Computed values

Ni in Fm-3m / PBEsol / magnetic moment per atom 0.64 μ_B/atom; vs expt.: saturation moment per atom 0.6 μB (fcc)
B2FeNi(010) surface in #38, 5.8 Å film / PBE / magnetic moment per atom 0.35 μ_B/atom
CoRh in #123 / PBE / magnetic moment per atom 0.92 μ_B/atom
AlCMn3 in #221 / r2SCAN / magnetic moment per atom 1.87 μ_B/atom; vs expt.: saturation moment per atom 0.726 μB (powder, 77 K, Faraday balance)
As2MnO6 in #162 / LDA+U / magnetic moment per atom 0.56 μ_B/atom
CoFe(100) surface in #65, 5.6 Å film / PBEsol / magnetic moment per atom 2.25 μ_B/atom
CoI4Ni in #12 / rev-vdW-DF2 / magnetic moment per atom 0.46 μ_B/atom
Ni3Pd(110) surface in #47, 4.1 Å film / PBEsol / magnetic moment per atom 0.62 μ_B/atom
hcp Co in P63/mmc / RPBE / magnetic moment per atom 1.56 μ_B/atom; vs expt.: saturation moment per atom 1.72 μB (from saturation magnetisation)
FeSb2, (010) film, about 13 Å thick, with As for the outermost Sb / PBE / magnetic moment per atom 0.32 μ_B/atom
Bi4ClGd2IO8 in #139 / PBEsol / magnetic moment per atom 0.88 μ_B/atom
MnFe5 in C2/m, (100) surface, 3.4 Å film / PBEsol / magnetic moment per atom 2.46 μ_B/atom
nickel orthogermanate in #227 / PBE+U (remark: doubtful) / magnetic moment per atom 0.57 μ_B/atom
Co3GeNiSi3 in #38 / PBEsol / magnetic moment per atom 0.14 μ_B/atom
Fe3Ni2(0001) surface in #166, 4.1 Å film / PBEsol / magnetic moment per atom 1.98 μ_B/atom
vanadium(II) selenide(11-20) surface in #194, 3.6 Å film / PW91 (remark: not the ground state) / magnetic moment per atom 1.06 μ_B/atom
CoFeMn(100) surface in #42, 5.5 Å film / PBEsol (remark: doubtful) / magnetic moment per atom 2.13 μ_B/atom
ThCr2Si2-type Co2LaP2(101) surface in #139, 3.5 Å film / PBEsol / magnetic moment per atom 0.16 μ_B/atom
Co2FePt3(110) surface in #123, 7.5 Å film / PBEsol / magnetic moment per atom 1.32 μ_B/atom
iron palladium(11-20) surface in #166, 9.5 Å film / PBE / magnetic moment per atom 1.64 μ_B/atom
CoCu in R-3m, (11-20) surface, 7.4 Å film / PBEsol / magnetic moment per atom 0.80 μ_B/atom
TaMn2Al in Fm-3m, (110) surface, 4.2 Å film / LDA / magnetic moment per atom 0.72 μ_B/atom
FeTe2, (010) film, about 9 Å thick, with S for the outermost Te / PBEsol / magnetic moment per atom 0.05 μ_B/atom
L10 FeNi(110) surface in #123, 8.7 Å film / WC / magnetic moment per atom 1.67 μ_B/atom